Computed values

Formula, Space group, System, Method, Result, expt.
barium zinc niobate (Ba3ZnNb2O9), P-3m1, -, DFT (r2SCAN), highest Γ-point phonon frequency without LO–TO splitting 785 cm-1; phonon frequency ω of the strongest Raman-active mode with 120 < ω < 400 cm⁻¹ 374 cm-1; absolute Raman efficiency of the dominant line in the 120–400 cm⁻¹ window 88.4 10⁻⁹ per cm and steradian; combined scattering efficiency of all Raman peaks from 120 to 400 cm⁻¹ (longitudinal optical phonons omitted) 118.5 10⁻⁹ per cm and steradian; peak area of the strongest Raman mode in the 120–400 cm⁻¹ region normalized to the area of the entire spectrum 14 %, "highest zone-centre phonon 783.7 cm⁻¹ (powder, 295 K, Raman)"
CrB-type CaSi, Cmcm, -, r2SCAN+rVV10, D_calc 2.41 g/cm^3; formation energy ΔE_cp relative to the most competing phases -62 meV/atom; cohesive energy 4.14 eV atom⁻¹; electronic density of states at the Fermi level N(E_F) 0.38 per eV per atom, density 2.32 g/cm³ (orthorhombic)
K2SiP2, Ibam, -, DFT (r2SCAN), r2SCAN electronic dielectric constant 5.04, -
BiScN2, R-3m, -, DFT (r2SCAN), clamped-ion dielectric permittivity ε(∞) 12.14, -
MgMnSeS, Pmm2, -, hybrid DFT (HSE06), calculated E_g 3.40 eV, -
Lu2W3O12, Pbcn, -, DFT (r2SCAN), static ε_r 6.2, -
rubidium peroxide (Rb2O2), Immm, -, "r2SCAN, averaged at 300 K", direction-averaged hole mass 2.99 m_0, -
CaPt2Si2, I4/mmm, -, DFT (r2SCAN), spectral width of the hyperbolic region 0.00 eV; perceptual lightness L* 80; smallest principal value of ħω_p 4.92 eV, -
BaCd2In2, I4/mmm, "wavelength: 300, thickness: 10", "PBEsol, from the optical spectrum", plasma frequency of the conduction electrons 5.42 eV, -
Ge(SeO3)2, P21/c, -, DFT (r2SCAN), enthalpy of formation -1.12 eV atom⁻¹, -
GdCo2B6, Immm, -, DFT (PBEsol), "mean linear thermal expansion coefficient at 300 K (full QHA, PBEsol) 6.9 ppm/K; fraction of the positive contribution to thermal expansion canceled by modes with negative Grüneisen parameters at 300 K (PBEsol) 0.0 %", -
Ba2PbWO6, Fm-3m, -, "a calculation of effective masses (r2SCAN on HSE06's structure, without spin-orbit coupling)", average hole effective mass (r2SCAN) 0.37 m_0; conduction-band density of states effective mass 3.55 m_0; m*_e along the lightest axis 1.75 m_0; largest principal value of the conduction-band effective mass tensor 1.75 m_0; vertical energy gap from the conduction band edge to the next band up 1.02 eV; hole density-of-states effective mass 0.92 m_0, -